formula, space group, case, functional, remark, result, measured
hcp Fe, -, -, CHGNet 0.3.0 (machine-learned potential), -, V/N 10 A^3/atom, "Fe (Im-3m): volume = 11.70 Å³/atom (8 K, diffraction)"
HfSi5C5Sn, P3m1, at 5 GPa, DFT (PBEsol), doubtful, N(E) within ~0.4 eV of E_F 0.203 states/eV per atom, -
YIn4N5, I4/m, -1.5% biaxial strain in the (001) plane, r2SCAN meta-GGA, -, a 7.293 Å; lattice parameter c 4.842 Å; calculated density 7.972 g cm⁻³; mean nearest-neighbour (NN) spacing 2.258 Å; distance from indium to the closest atom in its first coordination shell 2.239 Å; maximum first-shell bond length around indium 2.422 Å, -
Ti2SrBaSe6, P4/mmm, -, SevenNet-l3i5 (machine-learned potential), without LO-TO splitting, highest Γ-point phonon frequency 241 1/cm, -
GaIn2NAs2, P3m1, -, PET-MAD-S 1.6 (machine-learned potential), -, ΔH_f -0.2 eV per atom, -
AlGa2N3, P-3m1, at 3 GPa, DFT (PBE), -, V/N 9 A^3/atom, -
NiSi, P63/mmc, -, PW91, -, N(E) within ~0.2 eV of E_F 0.420 states/eV per atom; mean carrier speed at the Fermi energy 7.240 10⁵ m/s, -
Nb4TaN5, Cm, -, DFT (PBEsol), -, N(E) within ~0.2 eV of E_F 0.101 states/eV per atom, -
WMoTe4, P-6m2, -, PBE0, -, calculated band gap 1.8 eV, -
Se, P3_121, +2% uniaxial strain along [11-20], PBE+D3(BJ), -, lowest optical-branch frequency at the BZ center (negative for an imaginary mode) 123.5 1/cm, -
MnCo, P-3m1, -, PW91, doubtful, total magnetic moment per atom 0.3 μB/atom, -
PdTe2, P-3m1, +1.2% biaxial strain in the (0001) plane, DFT (PBEsol), -, a 4.087 Å; lattice parameter c 5.002 Å; calculated density 8.298 g cm⁻³; mean nearest-neighbour (NN) spacing 2.708 Å; distance from palladium to the closest atom in its first coordination shell 2.708 Å; maximum first-shell bond length around palladium 2.708 Å, "unstrained PdTe2 (Cd(OH)2 (C6) type, P-3m1): density = 8.3 g/cm³ (single crystal, X-ray density); unstrained PdTe2 (merenskyite, P-3m1): a = 4.037, c = 5.132 Å"
ZrNbPb2O6, Fm-3m, "+1.5% uniaxial strain along [110], other dimensions held", DFT (PBE), -, mean nearest-neighbour (NN) spacing 2.197 Å; distance from niobium to the closest atom in its first coordination shell 2.024 Å; maximum first-shell bond length around niobium 2.041 Å, -
Ga2PSb, P-4m2, on the lattice of In2PSb, DFT (PBE), -, mean nearest-neighbour (NN) spacing 2.688 Å; average distance from the Ga site to its 4 nearest neighbors 2.730 Å, -
wurtzite MgTe, P63mc, -1.5% biaxial strain in the (0001) plane, rSCAN, -, calculated direct band gap 3.003 eV, "unstrained MgTe (β, wurtzite, P63mc): band gap = 3.49 eV (direct)"
ZrHf3O8, P2/m, -, LAK, doubtful: it includes the strain energy of another functional's geometry, ΔH_f -3.9 eV per atom, -
8H-ZnS, -, +2% biaxial strain in the (0001) plane, DFT-LDA, -, hole eff. mass (directional harmonic avg.) 0.353 m₀, "unstrained ZnS (phase not stated): hole mass = 0.58 m_e (300 K, zincblende and wurtzite not distinguished)"
TiZn2, I4/mmm, -, DFT-LDA, doubtful: it includes the strain energy of another functional's geometry, ΔH_f -0.2 eV per atom, -
AlZn4Sr5, P4/mmm, -, DFT (PBEsol), -, lowest optical-branch frequency at the BZ center (negative for an imaginary mode) 41.68 1/cm, -
Ga2Te3, R-3m, -, DFT-LDA, -, N(E) within ~0.2 eV of E_F 0.368 states/eV per atom, -
Ni2ThGe2, I4/mmm, -, r2SCAN meta-GGA, -, a 4.163 Å; lattice parameter c 9.669 Å; calculated density 9.804 g cm⁻³; mean nearest-neighbour (NN) spacing 2.532 Å; distance from thorium to the closest atom in its first coordination shell 3.190 Å; maximum first-shell bond length around thorium 3.546 Å, "a = 4.161, c = 9.677 Å (ThCr2Si2 type)"
NiCoB, Fmmm, -, DFT (PBEsol), -, a 4.152 Å; lattice parameter b 6.935 Å; lattice parameter c 6.987 Å; calculated density 8.481 g cm⁻³; mean nearest-neighbour (NN) spacing 2.097 Å; distance from boron to the closest atom in its first coordination shell 2.076 Å, -
PbAl2HfO6, P4/mmm, -, r2SCAN meta-GGA, -, V/N 10 A^3/atom, -
Cs2InNiF6, Fm-3m, -, PBE+U, -, highest spin moment of any atom 1.790 Bohr magnetons, -